Simulation summary

TlVO3 (thallium(I) metavanadate) [R-3] by PET-OMat-S (machine-learned potential) => compression modulus 9 GPa
CGeSi2 [Pmn21] by GFN1-xTB (tight binding) => compression modulus 103 GPa
Ag3AuI4In4N4 [C2] by PET-MAD-S 1.6 (machine-learned potential) => compression modulus 55 GPa
Te8WZr [P422] by PET-OMat-S (machine-learned potential) => compression modulus 25 GPa
Zn4Te2SeS [P-42m] by MACE-MPA-0 (machine-learned potential) => compression modulus 51 GPa
C3Hf2NZr2 [R-3m] by PET-OMat-S (machine-learned potential) => compression modulus 230 GPa
ordered Sn0.5Ge0.5S2 [I41/a] by PET-OMat-S+D3(BJ) (machine-learned potential) => compression modulus 33 GPa
ordered SrHf0.5Ti0.5O3 [P4mm] by SevenNet-l3i5 (machine-learned potential) => compression modulus 139 GPa
GeMg4O8Zr [I-4] by rigid-ion Morse (force field) => compression modulus 55 GPa
N3NbTi2 [Immm] by PET-OMat-S (machine-learned potential) => compression modulus 280 GPa
Cs3KAg2Bi2 [Pm] by GGA-PBE => compression modulus 12 GPa
ordered Mg0.5Zn0.5Se [P63mc] by PET-OMAD-S (machine-learned potential) => compression modulus 53 GPa
HfN2W [P-6m2] by GGA-PBE => compression modulus 299 GPa
Cu2O [Pn-3m] by GGA-PBE => compression modulus 112 GPa; vs experimental value: bulk modulus = 114.4 GPa (cubic cuprite-type)
ordered CdSe0.2Te0.8 [R3m] by GGA-PBEsol => compression modulus 44 GPa
AlFe4GeO8 [F-43m] by SevenNet-l3i5 (machine-learned potential) => compression modulus 148 GPa
S2Se2SnTi [C2/m] by LDA => compression modulus 42 GPa
Mg2SnSiN4 [P21] by MACE-MPA-0 (machine-learned potential) => compression modulus 137 GPa
GeO8SiSnZr [Pm] by SevenNet-0 (machine-learned potential) => compression modulus 212 GPa
Ag3NbTeS3 [R3m] by PET-OMAD-S (machine-learned potential) => compression modulus 27 GPa
ordered CdSe0.125S0.375Te0.5 [P3m1] by PET-MAD-S 1.6 (machine-learned potential) => compression modulus 45 GPa
CaS3SeSn3 [P4/mmm] by GGA-PBEsol => compression modulus 60 GPa
ordered ScIn0.5Ga0.5O3 [R3] by SevenNet-l3i5 (machine-learned potential) => compression modulus 168 GPa
cubic barium metastannate by PW91 => compression modulus 138 GPa; vs experimental value: bulk modulus = 178 GPa (cubic perovskite, powder, high-pressure x-ray diffraction)